First-principles data

Sn2S3Se (Cm), sheet, 2 layers by PET-MAD-S 1.6+D3(BJ) (machine-learned potential) -> cleavage energy E<sub>cl</sub> 0.31 J/m2
rutile GeO<sub>2</sub>, neutral vacancy on the O sublattice (VO), 24-atom simulation cell by DFT (PBE) -> calculated largest spacing between adjacent energy levels near the Fermi level 1.349 eV, calculated ε(lowest unoccupied) − ε(highest occupied) 1.349 eV [measured: undoped GeO2 (rutile, P42/mnm): band gap = 4.68 eV (10 K, optical absorption)]
Sc2Al (P63/mmc) by DFT (PBE) -> volume per atom 21.3 Å^3/atom
Si<sub>3</sub>Ge<sub>2</sub>Sn (#44), neutral H interstitial (H<sub>i</sub>), 30-atom cell, chemical potentials of the pure elements by r2SCAN meta-GGA (remark: doubtful: it includes the strain energy of another functional's geometry) -> formation energy E<sub>f</sub> 1.58 eV
LaGdO<sub>2</sub>S (#156) by SevenNet-0 (machine-learned potential) -> c<sub>44</sub> 57.16 GPa, Poisson's ratio (Hill) 0.297
Ge2Si (P-1), B substituting for Ge (site 3 of 4), 1 in 16 by DFT (PBE) (remark: doubtful) -> substitution energy 0.95 eV
2H-GaS, two-dimensional crystal, number of layers: 1 by HSE06@PBE -> calculated minimum vertical band gap 3.666 eV [measured: bulk GaS (P63/mmc): smallest direct gap = 2.83 eV (single crystal, 298 K, peak position, possibly excitonic, reflection peak)]
MnPd (#123) by DFT (PBEsol) -> N(E) within ~0.4 eV of E<sub>F</sub> 0.527 states/eV per atom, max. atomic spin moment m<sub>s</sub> 3.659 μ_B [measured: MnPd (CuAuI type, P4/mmm): ordered moment = 4.4 μB (for Mn, 298 K, neutron diffraction)]
CoAl<sub>2</sub>O<sub>4</sub> spinel, neutral vacancy on the Co sublattice (VCo), 56-atom simulation cell by r2SCAN meta-GGA -> mean radial shift ⟨Δr⟩ of the defect's first neighbours (negative if inward) 0.077 Å, largest atomic shift in the host crystal 0.077 Å
ZnGeN2 (P3m1), C substituting for N (next to 1 Ge and 3 Zn), 1 in 18 by DFT (PBEsol) (remark: doubtful: it includes the strain energy of another functional's geometry) -> substitution energy 2.89 eV
MgSnO<sub>2</sub> (#11), (010) slab, 7.0 Å thin film by DFT-LDA (remark: doubtful: it includes the strain energy of another functional's geometry) -> surface formation energy 0.92 J/m2
theta-Al<sub>2</sub>Cu, (100) slab, 12.2 Å thin film by r2SCAN meta-GGA -> surface formation energy 1.48 J/m2